DFT results

According to vdW-DF-C09, alpha-AuO2F6 (pressurized to 4.5 GPa) has an average volume per atom of 11.1 A^3/atom. As measured, AuO2F6 (P-1) at ambient pressure has a volume of 13.06 Å³/atom (diffraction). At the GFN1-xTB (tight binding) level, Al2Ga3As4Sb (R3m) ((0001) biaxial strain, ε = +2.4%) shows an average volume per atom of 24.7 A^3/atom.